First-principles data

crystal & symmetry & case & method & volume [Å³ per atom] & expt. \\
\hline
cubic tungsten triselenide & Im-3 & - & MACE-MPA-0 (machine-learned potential) & 23.0 & - \\
WRu2Zn & Fm-3m & at 2.5 GPa & PET-OMat-S (machine-learned potential) & 14.2 & - \\
SnTi2Te6 & C2/m & - & rVV10 & 30.8 & - \\
tetragonal BaPt$_2$Sn$_2$ & I4/mmm & - & SevenNet-l3i5 (machine-learned potential) & 26.2 & - \\
tetragonal ordered Mg$_{0.5}$Cd$_{0.5}$S & P-4m2 & under biaxial strain of -2.4% in the (001) plane & r²SCAN & 23.6 & - \\
Li2AgAl & F-43m & - & HSE06 & 15.6 & volume = 16.00 Å³/atom (diffraction) \\
rhombohedral Ti$_4$Pt$_3$NiGe$_4$ & R3m & - & r²SCAN & 16.9 & - \\
tetragonal Na$_2$LiAlI$_4$ & I4/mmm & - & WC & 31.6 & - \\